When a (110)-oriented SnGe₂ surface (space group Imma, no. 74) (4.0 Å film, hydrogen-capped) is calculated with HSE06, the theoretical minimum direct energy gap is 3.676 eV.
We ran r2SCAN+D3(BJ) on a two-dimensional structure of Na₂H₆PtO₆ (space group P3̄, no. 147) (2 layers) and found that its theoretical minimum direct energy gap is 3.356 eV.
When a (112̄0)-oriented Na₄AgCl₅ surface (space group R3̄m, no. 166) (5.9 Å film) is calculated with HSE12, the theoretical minimum direct energy gap is 4.432 eV.
We ran SCAN on a (010)-oriented LiMgInO₃ surface (space group Imm2, no. 44) (6.4 Å film) and found that its theoretical minimum direct energy gap is 2.777 eV.
When a (110)-oriented Tl₂Pb₂Se₃ surface (space group C2/m, no. 12) (8.2 Å film) is calculated with PBEsol, the theoretical minimum direct energy gap is 1.208 eV.
We ran HSE06 on the (100) surface of Cs2GeI4 (space group I4/mmm) (14.5 Å film) and found that its theoretical minimum direct energy gap is 1.586 eV.
When a two-dimensional structure of In₂PbF₄ (space group I4/mmm, no. 139) (1 layer) is calculated with HSE06, the theoretical minimum direct energy gap is 3.764 eV.
We ran HSE12 on a (010)-oriented Ba₂Se₃ surface (space group Cmc2₁, no. 36) (13.2 Å film) and found that its theoretical minimum direct energy gap is 2.544 eV.
We ran HSE06 on the (100) surface of Ag2GaBO4 (space group I-4) (7.3 Å film) and found that its theoretical minimum direct energy gap is 2.579 eV.
We ran HISS on the (100) surface of Li2ZnSiS4 (space group I-4) (8.3 Å film) and found that its theoretical minimum direct energy gap is 4.727 eV.
We ran N12-SX on Mg2CdSe3 (space group Cc) and found that its theoretical minimum direct energy gap is 2.996 eV.
When the (10-10) surface of NaN3 (space group R-3m) (5.3 Å film) is calculated with HSE06, the theoretical minimum direct energy gap is 2.932 eV.
When the (100) surface of Ba2HgAsBi (space group Cmc21) (9.6 Å film) is calculated with HISS, the theoretical minimum direct energy gap is 0.730 eV.
We ran HISS on the (101) surface of KGaPo2 (space group I4/mcm) (11.0 Å film) and found that its theoretical minimum direct energy gap is 2.007 eV.
We ran HSE12s on the (001) surface of PbPo (space group Fm-3m) (9.9 Å film) and found that its theoretical minimum direct energy gap is 0.788 eV.
When a (010)-oriented MgZnO₂ surface (space group Pmc2₁, no. 26) (11.2 Å film) is calculated with HSE06@PBE, the theoretical minimum direct energy gap is 3.492 eV. In experiments on MgZnO2 (alloy, P63mc), the band gap is 4.5 eV (film).
We ran HSE06 on a (100)-oriented MgCu₂GeSe₄ surface (space group I4̄2m, no. 121) (14.3 Å film) and found that its theoretical minimum direct energy gap is 1.452 eV.
When Cd₅Se₄Te (space group I4̄, no. 82) is calculated with HSE06, the theoretical minimum direct energy gap is 1.434 eV. In experiments on CdSe0.8Te0.2 (alloy, P63mc), the band gap is 1.56 eV (film, optical absorption).
When strontium phosphide (Sr₃P₂) (space group P3̄m1, no. 164) is calculated with HISS+SOC, the theoretical minimum direct energy gap is 2.097 eV.
We ran r²SCAN on a (110)-oriented full-Heusler Ba₂AuSb surface (5.7 Å film) and found that its theoretical minimum direct energy gap is 0.979 eV.
When a (010)-oriented Ca₂PF surface (space group Pmmn, no. 59) (8.5 Å film) is calculated with LDA, the theoretical minimum direct energy gap is 0.668 eV.
When a two-dimensional structure of BiScTe₃ (space group R3m, no. 160) (2 layers) is calculated with GW (G0W0@r2SCAN) (remark: doubtful), the theoretical minimum direct energy gap is 0.413 eV.
When a (101̄0)-oriented Rb₂NaRhCl₆ surface (space group P3̄m1, no. 164) (18.0 Å film) is calculated with mBEEF, the theoretical minimum direct energy gap is 2.549 eV.
When the (010) face of tellurium dioxide (TeO₂) (space group Fdd2, no. 43) (13.2 Å film) is calculated with HSEsol+SOC, the theoretical minimum direct energy gap is 4.677 eV. As measured, bulk TeO2 (alpha-TeO2 (paratellurite), P41212) has a smallest direct gap of 3.79 eV (powder, diffuse reflectance spectroscopy).
We ran N12-SX on the (110) surface of RbLiO (space group Pnma) (9.2 Å film) and found that its theoretical minimum direct energy gap is 1.719 eV.
We ran HISS on a (110)-oriented Rb₂NaRhF₆ surface (space group Fm3̄m, no. 225) (9.0 Å film) and found that its theoretical minimum direct energy gap is 5.271 eV.
When a (112̄0)-oriented BaBi₂O₆ surface (space group P3̄1m, no. 162) (5.6 Å film) is calculated with N12-SX, the theoretical minimum direct energy gap is 2.967 eV. Experiment gives bulk BaBi2O6 (P-31m) an optical gap of 2.6 eV (diffuse reflectance).
When NaBi₃O₄Br₂ (space group Amm2, no. 38) is calculated with N12, the theoretical minimum direct energy gap is 2.642 eV.
When a (101̄0)-oriented RbTlI₂ surface (space group R3̄m, no. 166) (5.8 Å film) is calculated with optB88-vdW (remark: doubtful: a label or description may not fit the structure that was computed), the theoretical minimum direct energy gap is 2.772 eV.
We ran GW (G0W0@r2SCAN) on the (100) face of aluminum sulfide (Al₂S₃) (space group C2/m, no. 12) (7.4 Å film) and found that its theoretical minimum direct energy gap is 3.858 eV. Experimentally, bulk Al2S3 (P61) has a band gap of 4.1 eV.
We ran MS1 on Bi4S5Se (space group C2/m) and found that its theoretical minimum direct energy gap is 0.774 eV.
We ran N12-SX on a (100)-oriented In₄AlAs₅ surface (space group I4̄, no. 82) (19.0 Å film) and found that its theoretical minimum direct energy gap is 1.506 eV.